Calculated properties

DFT-HSE06 run on CdYAsSe (R3m) finished: V/N = 31.7 Å³ per atom
N12 run on Hf6ZnAg5 (Cmm2, no. 35) finished: V/N = 18.8 Å³ per atom
DFT-PBEsol run on Ca4N2ClI (R-3m), +2.4% biaxial strain in the (11-20) plane finished: V/N = 21.0 Å³ per atom
DFT-r2SCAN run on Ba2Au (Fm-3m, no. 225) finished: V/N = 41.6 Å³ per atom
DFT-PBEsol run on ordered In0.125Ga0.125Al0.75N (P3m1, no. 156) finished: V/N = 11.2 Å³ per atom
rVV10 run on PdPtSn2S8 (P-1) (remark: doubtful: it relaxed to a cell whose proportions differ from the given one's by over 8%) finished: V/N = 21.4 Å³ per atom
HSEsol run on Sr2NbO4 (I4/mmm), +1% uniaxial strain along [110] finished: V/N = 14.2 Å³ per atom
DFT-PBEsol run on Ba2AgP (R-3m, no. 166) finished: V/N = 36.6 Å³ per atom
HSEsol run on Ta2C (R-3m, no. 166) finished: V/N = 13.6 Å³ per atom; vs observed: Ta2C (P-3m1): volume = 13.77 Å³/atom (293 K, diffraction)
DFT-r2SCAN run on NiAu2CuSn2 (Immm, no. 71) finished: V/N = 17.6 Å³ per atom
PBEsol+D3 run on F (Fmmm, no. 69), under an applied pressure of 1 GPa finished: V/N = 13.4 Å³ per atom
DFT-r2SCAN run on V5Ni (P2/m, no. 10), biaxially strained by +1.5% in the (001) plane finished: V/N = 12.9 Å³ per atom